First-principles data

SnTiO₄ in Cc was studied in PET-OMAD-S (machine-learned potential), where its V/N equals 24 Å3/atom.
Within SevenNet-l3i5 (machine-learned potential), BaSr₃Ca₄Bi₄S₂ in Amm2 is found to have a V/N of 34 Å3/atom.
PtPd2Ni4 in R3m (spins ferromagnetic) was studied in GGA-PBEsol, where its V/N equals 13 Å3/atom.
Within GGA-PBEsol, Y₅Nb₂O₁₂ in C2/m (-1% biaxial strain in the (001) plane) is found to have a V/N of 13 Å3/atom.
Within GGA-PBEsol, Zr4Ta2SiC4 in C2/m (at 2 GPa) is found to have a V/N of 14 Å3/atom.
Pb4Sn3S7 in R3m was studied in r²SCAN, where its V/N equals 26 Å3/atom.
Within EAM (force field), Zr2PdCu in P4/mmm (+2% uniaxial strain along [110]) (remark: doubtful: it relaxed to a cell whose proportions differ from the given one's by over 8%) is found to have a V/N of 18 Å3/atom.
Within GGA-PBEsol, YAl₃O₆ in R-3 is found to have a V/N of 11 Å3/atom.
Within rev-vdW-DF2, Sb₂O₃ in P2₁/m (at 4 GPa) is found to have a V/N of 16 Å3/atom. In the lab, Sb2O3 (Fd-3m) at ambient pressure shows a volume of 17.34 Å³/atom (diffraction).
CuIn₅ in P4/mmm (-1.5% biaxial strain in the (100) plane) was studied in r²SCAN, where its V/N equals 23 Å3/atom.
Within MACE-MPA-0 (machine-learned potential), ZrPd₂NiSi₄ in Pm (+2.25% biaxial strain in the (100) plane) is found to have a V/N of 15 Å3/atom.
Within r2SCAN+SOC, BaSrAu₃Pb₄As in Pmm2 is found to have a V/N of 28 Å3/atom.
PdFe5B2 in Immm was studied in r²SCAN, where its V/N equals 11 Å3/atom.
CdLaAu₂Zn₂ in P-3m1 (+0.75% uniaxial strain along [11-20]) was studied in HSE, where its V/N equals 21 Å3/atom.
AgCo₃Al₄ in P4/mmm was studied in WC, where its V/N equals 13 Å3/atom.
Within GGA-PBEsol, Ag2CdSnSTe3 in P1 is found to have a V/N of 30 Å3/atom.